Calculated properties

Measurements on ZrW2O8 (P213) find an optical gap of 4.0 eV (at an unstated temperature).
Task: estimate the G0W0 and the Bethe-Salpeter equation, for the lowest exciton, which may be dark or indirect result for ZrW2O8 in P213 (on the r2SCAN structure).
Answer: calculated E_g (optical) 4.41 eV

In experiments on Cu3NbSe4 (P-43m), the smallest direct gap is 2.45 eV (powder, optical absorption).
Q: What does optB88-vdW give for sulvanite copper niobium selenide?
A: The calculated direct band gap is 1.75 eV.

In the lab, LiB3O5 (Pna21) shows a band gap of 7.75 eV (298 K, direct).
Q: What does G0W0@HSE06 give for LBO (lithium triborate) (on the r2SCAN structure)?
A: The calculated direct band gap is 10.46 eV.

When SmAlO3 (Pnma) is measured, the formation enthalpy is -1790 kJ/mol, or -3.7104 eV/atom (perovskite, 298 K).
Q: What does HSEsol give for orthorhombic samarium aluminate?
A: The formation energy from the elements is -3.6 eV per atom.